{"formula": "ordered AgIn₀.₅Ga₀.₅O₂", "sg": "P3̄m1", "case": "(101̄0) surface, top layer AgO₂, then InGa, from the bulk band edges", "xc": "r2SCAN", "ionization energy [eV]": 5.8}
{"formula": "Zn2Sn2SbAs3", "sg": "C2", "case": "(100) surface, ending in half a plane of SbAs over ZnSn, from the bulk band edges", "xc": "r2SCAN+rVV10", "ionization energy [eV]": 4.8}
{"formula": "Ga₄MnMgSe₈", "sg": "P4̄", "case": "(102) surface, top layer Se, then MnGa₂Se₃, from the bulk band edges", "xc": "HSE06", "ionization energy [eV]": 6.7}
{"formula": "anatase TiO₂", "case": "(001) surface, top layer O, then Ti, from the bulk band edges", "xc": "HSE06", "ionization energy [eV]": 7.9, "lab value": "ionisation energy = 7.99 eV ((001) face, photoelectron spectroscopy)"}
{"formula": "Zr₂P₂O₁₂Se", "sg": "Cc", "case": "(001) surface, top layer ZrO, then O, from the bulk band edges", "xc": "r2SCAN", "ionization energy [eV]": 8.3}
{"formula": "BaZn3(BO3)2F2", "sg": "P-3", "case": "(01-12) surface, ending in ZnO2F over O, from the bulk band edges", "xc": "r2SCAN", "ionization energy [eV]": 7.0}
{"formula": "Ruddlesden–Popper Ti₃Gd₂Na₂O₁₀", "case": "(001) surface, top layer Na, then O, from the bulk band edges", "xc": "HSE06", "ionization energy [eV]": 5.7}
{"formula": "Ba3NbP3O", "sg": "Pnma", "case": "(010) surface, ending in Ba over P, from the bulk band edges", "xc": "r2SCAN+rVV10", "ionization energy [eV]": 3.3}
{"formula": "BaNO₃Cl", "sg": "Pnma", "case": "(001) surface, top layer O, then N, from the bulk band edges", "xc": "HSE06", "ionization energy [eV]": 7.8}
{"formula": "NbNaO₂F₂", "sg": "P2₁/c", "case": "(100) surface, top layer F, then Na, from the bulk band edges", "xc": "r2SCAN", "ionization energy [eV]": 7.4}
{"formula": "ordered Hg₀.₂Cd₀.₈Te", "sg": "R3m", "case": "(011̄20) surface, top layer HgCd₄Te₅, then HgCd₄Te₅, from the bulk band edges", "xc": "r2SCAN+rVV10", "ionization energy [eV]": 5.3}
{"formula": "MnFeO(BO3)", "sg": "Pnma", "case": "(210) surface, ending in 3 O over O, from the bulk band edges", "xc": "HSE06", "ionization energy [eV]": 5.6}
{"formula": "ordered FeSe₁.₅S₀.₅", "sg": "Pm", "case": "(100) surface, top layer S, then Fe, from the bulk band edges", "xc": "r2SCAN", "ionization energy [eV]": 5.6}
{"formula": "Ti₂La₂O₇", "sg": "P2₁", "case": "(101̄) surface, top layer O, then O, from the bulk band edges", "xc": "HSE06", "ionization energy [eV]": 6.8}
{"formula": "C₂₄H₃₂CuN₄O₆", "sg": "P1̄", "case": "(011) surface, top layer 2 H (out of C₂H₃), then O, H (out of 3 H), 2 H (out of 3 H), 2 H, C, N, C₂H (out of C₂H₃) and 2 C, from the bulk band edges", "xc": "r2SCAN+rVV10", "ionization energy [eV]": 4.7}
{"formula": "TiUBaO₆", "sg": "P2₁/c", "case": "(001) surface, top layer O, then TiO, from the bulk band edges", "xc": "r2SCAN", "ionization energy [eV]": 6.3}
{"formula": "CrBr₂", "sg": "C2/m", "case": "(001) surface, top layer Br, then Cr, from the bulk band edges", "xc": "r2SCAN+U+rVV10", "ionization energy [eV]": 5.9}
{"formula": "AgYSe₂", "sg": "P4̄2₁m", "case": "(001) surface, top layer 2 Se, then Y, from the bulk band edges", "xc": "r2SCAN", "ionization energy [eV]": 5.1}
{"formula": "SnP₂O₇", "sg": "P1̄", "case": "(001) surface, top layer O, then PO, from the bulk band edges", "xc": "HSE06", "ionization energy [eV]": 9.6}
{"formula": "Ti₃Ca₂O₈", "sg": "C2/m", "case": "(110) surface, top layer O, then O and CaTi, from the bulk band edges", "xc": "r2SCAN", "ionization energy [eV]": 6.4}
{"formula": "LiTa3O8", "sg": "C2/c", "case": "(110) surface, ending in O over O, from the bulk band edges", "xc": "HSE06", "ionization energy [eV]": 10.2}
{"formula": "Ag2HgGeSeS3", "sg": "Cm", "case": "(110) surface, ending in half a plane of Hg over S, from the bulk band edges", "xc": "r2SCAN", "ionization energy [eV]": 5.5}
{"formula": "GeAs₄Se₇", "sg": "P3̄m1", "case": "(101̄4) surface, top layer Se, then Se and GeAs₄Se₃, from the bulk band edges", "xc": "HSE06", "ionization energy [eV]": 5.0}
{"formula": "Ba3VO5", "sg": "I4/mcm", "case": "(101) surface, ending in half a plane of O over O and Ba, from the bulk band edges", "xc": "r2SCAN+U", "ionization energy [eV]": 2.6}